DFT results

| Compound | Symmetry | Case | Functional | Result | lab value |
|---|---|---|---|---|---|
| Sn2SeS | Pmn21 | at 300 K | r2SCAN+rVV10 | lattice contribution to the thermal conductivity 1.8 W/mK; phonon thermal conductivity of the isotopically pure crystal 1.8 W/mK; κph with boundary scattering for 100 nm grains 1.4 W/mK; phonon thermal diffusivity 1.1 mm²/s; constant-volume heat capacity 1.54 MJ/(m³ K); heat-capacity-weighted relative anharmonic linewidth (% of phonon frequency) 2.1 | - |
| SrZn2WN4 | I-42m | at 300 K | DFT-r2SCAN | phononic part of the thermal conductivity for heat flow along the crystallographic a axis 7.9 W/mK; b-axis lattice thermal conductivity 7.9 W/mK; κL,c 5.2 W/mK | - |
| MgZnCoF6 | P-31c | at 300 K | r2SCAN+U | phononic part of the thermal conductivity for heat flow along the crystallographic a axis 6.8 W/mK; b-axis lattice thermal conductivity 6.8 W/mK; κL,c 6.5 W/mK | - |
| PtGe2Te2S2 | C2/m | at 300 K | r2SCAN+rVV10 | lattice contribution to the thermal conductivity 11 W/mK; phonon thermal conductivity of the isotopically pure crystal 11 W/mK; κph with boundary scattering for 100 nm grains 5.7 W/mK; phonon thermal diffusivity 6.6 mm²/s; constant-volume heat capacity 1.64 MJ/(m³ K); heat-capacity-weighted relative anharmonic linewidth (% of phonon frequency) 0.65 | - |
| NiGa2GeO6 | C2/c | at 300 K | r2SCAN+U | phononic part of the thermal conductivity for heat flow along the crystallographic a axis 18 W/mK; b-axis lattice thermal conductivity 20 W/mK; κL,c 26 W/mK | - |
| ordered ZnSiSb0.5As1.5 | C2 | at 600 K | DFT-r2SCAN | phononic part of the thermal conductivity for heat flow along the crystallographic a axis 7.4 W/mK; b-axis lattice thermal conductivity 7.1 W/mK; κL,c 7.8 W/mK | - |
| Ruddlesden-Popper Ba3Zr2S7 | P42/mnm | at 300 K | r2SCAN+rVV10 | lattice contribution to the thermal conductivity 1.0 W/mK; phonon thermal conductivity of the isotopically pure crystal 1.1 W/mK; κph with boundary scattering for 100 nm grains 1.0 W/mK; phonon thermal diffusivity 0.72 mm²/s; constant-volume heat capacity 1.45 MJ/(m³ K); heat-capacity-weighted relative anharmonic linewidth (% of phonon frequency) 6.5 | thermal conductivity 0.45 W/(m K) (along c, 295 K, time-domain thermoreflectance) |
| Sm3CuSiS7 | P63 | at 600 K | DFT-r2SCAN | lattice contribution to the thermal conductivity 1.3 W/mK; phonon thermal conductivity of the isotopically pure crystal 1.3 W/mK; κph with boundary scattering for 100 nm grains 1.0 W/mK; phonon thermal diffusivity 0.68 mm²/s; constant-volume heat capacity 1.92 MJ/(m³ K); heat-capacity-weighted relative anharmonic linewidth (% of phonon frequency) 3.9 | - |
| KNiP3O9 | R3 | at 300 K | r2SCAN+U | phononic part of the thermal conductivity for heat flow along the crystallographic a axis 2.6 W/mK; b-axis lattice thermal conductivity 2.6 W/mK; κL,c 4.4 W/mK | - |
| BaSr3Te4 | Pm-3m | at 300 K | r2SCAN+rVV10 | lattice contribution to the thermal conductivity 7.2 W/mK; phonon thermal conductivity of the isotopically pure crystal 7.4 W/mK; κph with boundary scattering for 100 nm grains 4.7 W/mK; phonon thermal diffusivity 6.9 mm²/s; constant-volume heat capacity 1.05 MJ/(m³ K); heat-capacity-weighted relative anharmonic linewidth (% of phonon frequency) 1.0 | - |
| MnPdAsO6 | C2/c | at 600 K | r2SCAN+U | phononic part of the thermal conductivity for heat flow along the crystallographic a axis 8.4 W/mK; b-axis lattice thermal conductivity 6.9 W/mK; κL,c 3.5 W/mK | - |
| Ag2B2SeS3 | C2 | at 600 K | DFT-r2SCAN | phononic part of the thermal conductivity for heat flow along the crystallographic a axis 0.90 W/mK; b-axis lattice thermal conductivity 0.94 W/mK; κL,c 0.89 W/mK | - |